Simulation summary

Calculations on CaTi2O4-type magnesium aluminium oxide (ε_[001] = +0.5%, uniaxial) with DFT-r2SCAN yield an a-axis lattice constant of 2.773 Å, a unit-cell edge length b of 9.158 Å, a length of lattice vector c of 9.419 Å, a mass per unit volume of 3.950 g/cc, a ⟨d_NN⟩ of 1.901 Å and a d_min(Mg–first shell) of 2.017 Å. Experiment gives MgAl2O4 (Cmcm) a = 2.798, b = 9.253, c = 9.446 Å (single crystal, single-crystal X-ray diffraction, on the paper's own axes). Experiment gives unstrained MgAl2O4 (spinel, Fd-3m) a density of 3.58 g/cm³.
With rigid-ion Morse (force field), we obtain for germanium(IV) oxide (C2/c) a volume of 14.2 Å3/atom. In the lab, GeO2 (P42/mnm) shows a volume of 9.23 Å³/atom (diffraction).
Calculations on Mg6AuZn (I4/mmm) with DFT-PBEsol yield a K_0 of 48 GPa.
Calculations on GaSiO3 (P-31m) with AM05 yield a calculated bandgap of 3.90 eV.
Calculations on YInSc2B2N6 (Cm) with DFT-HSE06 yield a calculated bandgap of 1.50 eV.
Calculations on Au5ZnAl2 (Cmmm) with DFT-PBEsol (remark: without LO-TO splitting) yield a highest phonon wavenumber at q = 0 (without LO–TO splitting) of 220 cm⁻¹.
With DFT-r2SCAN, we obtain for Au2Al2STeSe2 (C2) a formation enthalpy of -0.56 eV/atom.
With PET-OMAD-S (machine-learned potential), we obtain for YPt2Ag (I4/mmm) a volume of 17.6 Å3/atom.
With EV93, we obtain for Rb4AuCl3 (Pm-3m) a directional harmonic mean hole mass ⟨1/m_h*⟩⁻¹ of 1.168 m_0.
Calculations on Sr2CaGeO (P4/mmm) with SG4 yield a calculated bandgap of 0.00 eV.
Calculations on As2SeSCl2 (Pm) with SevenNet-0+D3(BJ) (machine-learned potential) yield a frequency of the highest optical mode at Γ in the computed cell of 310.9 cm⁻¹.
With DFT-r2SCAN, we obtain for Sc2AlN3 (P-3m1) (biaxially strained by +1.6% in the (0001) plane) a strain energy of 8.469 meV/atom and a half-trace of the in-plane stress tensor (compression negative) of 8.302 GPa.